DFT results

When NaCl-type BaO (P = 8 GPa) is calculated with DFT-PBEsol, the static relative permittivity is 51.7. In the lab, BaO (Fm-3m) at ambient pressure shows a static permittivity of 34 (dielectric measurement up to radio frequencies).
When antifluorite K$_{2}$Te (under uniaxial strain of +4.5% in the [001] direction, other dimensions fixed) is calculated with MN12-SX, the calculated band gap is 2.08 eV.
When ordered KLiS$_{0.5}$Se$_{0.5}$ (P4mm) is calculated with DFT-PBEsol, the formation energy from the elements is -1.23 eV/atom.
We ran hybrid DFT (HSE06) on ScBa$_{2}$O$_{3}$ (Immm) and found that its calculated band gap is 0.00 eV.
When B4N2PAs (Pmm2) is calculated with TM, the calculated band gap is 0.00 eV.
When ordered PbSe$_{0.8}$Te$_{0.2}$ (C2/m) (uniaxial strain ∥ [001]: +0.75%) is calculated with GFN1-xTB (tight binding), the E$_{strained}$ − E$_{unstrained}$ is 0.246 meV atom⁻¹ and the uniaxial stress (tension positive) is 0.399 GPa.
We ran BEEF-vdW on MnP-type NiSi (under uniaxial strain of -3% in the [001] direction, other dimensions fixed) and found that its calculated band gap is 0.00 eV. Experimentally, unstrained NiSi (Pnma) has a band gap of 0 eV (a metal, no gap).
We ran GW (G0W0 from r²SCAN) on B$_{7}$P$_{3}$As$_{2}$Sb$_{2}$ (R3m) and found that its calculated minimum direct band gap is 2.057 eV.